Computed values

When CCoO3 (R-3c) is measured, the formation enthalpy is -172.7 kcal/mol (298 K). At the MS2 level, calcite-type CCoO3 shows an energy of formation of -1.28 eV/atom.
When Ba3Ho2P4S16 (Pbcn) is measured, a = 19.088, b = 10.248, c = 12.565 Å (293 K, diffraction, on the paper's own axes). At the BEEF-vdW level, Ba3Ho2P4S16 in Pbcn shows a lattice constant a of 19.490 Å, a lattice constant b of 10.450 Å and a lattice constant c of 12.809 Å.
Measurements on BiIS (Pnma) find a volume of 29.62 Å³/atom (diffraction). At the revPBE level, demicheleite-(I) (BiIS) (remark: it relaxed far from the starting structure) shows a volume of 52.6 Å³/atom.
According to BLYP, GeLi2O3 in Cmc2_1 has a bulk modulus of 64 GPa.
At the rVV10 level, CsH2O4P in P2_1/m shows a bulk modulus of 27 GPa.
When PtSb2 (Pa-3) is measured, the volume is 22.28 Å³/atom (diffraction). According to r2SCAN0, geversite (PtSb2) has a volume of 22.3 Å³/atom.
Measurements on GaN (P63mc) find a bulk modulus of 188 GPa (hexagonal). At the vdW-DF3-opt2 level, gallium nitride (GaN) shows a bulk modulus of 179 GPa.
At the optB88-vdW level, LiSrAlF6 in P-31c shows an energy of formation of -3.82 eV/atom.